Calculated properties

Task: estimate the GGA-PBEsol result for Cr$_4$N (space group Cmmm, No. 65) (at 5 GPa) (remark: without LO-TO splitting).
Answer: highest phonon wavenumber at q = 0 (without LO–TO splitting) 676 cm^-1

Q: What does PET-OMAD-S (machine-learned potential) give for Sc$_2$Se (space group I4/mmm, No. 139) (on the lattice of Sc2Te) (remark: without LO-TO splitting)?
A: The highest phonon wavenumber at q = 0 (without LO–TO splitting) is 273 cm^-1.

Task: estimate the r2SCAN meta-GGA result for Al$_5$As$_2$N$_2$P (space group R3m, No. 160) (at 4 GPa) (remark: without LO-TO splitting).
Answer: highest phonon wavenumber at q = 0 (without LO–TO splitting) 741 cm^-1

Q: What does GGA-PBEsol give for BaGeS$_2$ (space group Pm, No. 6) (remark: without LO-TO splitting)?
A: The highest phonon wavenumber at q = 0 (without LO–TO splitting) is 344 cm^-1.

Task: estimate the HSE06 hybrid DFT result for SrAg2Ga2 (space group I4/mmm) (remark: without LO-TO splitting).
Answer: highest phonon wavenumber at q = 0 (without LO–TO splitting) 192 cm^-1

Q: What does GGA-PBEsol give for NiP$_3$Si$_2$ (space group Imm2, No. 44) (+3% uniaxial strain along [100], other dimensions held) (remark: without LO-TO splitting)?
A: The highest phonon wavenumber at q = 0 (without LO–TO splitting) is 487 cm^-1.

Q: What does r2SCAN meta-GGA give for beta-HgS (space group F-43m) (+1% uniaxial strain along [001], other dimensions held) (remark: without LO-TO splitting)?
A: The highest phonon wavenumber at q = 0 (without LO–TO splitting) is 156 cm^-1.
In the lab, HgS (F-43m) shows a highest zone-centre phonon of 177 cm⁻¹ (film, optical spectra).

Task: estimate the MACE-MPA-0 (machine-learned potential) result for AlAs$_4$B$_3$ (space group R3m, No. 160) (at 16 GPa) (remark: without LO-TO splitting).
Answer: highest phonon wavenumber at q = 0 (without LO–TO splitting) 615 cm^-1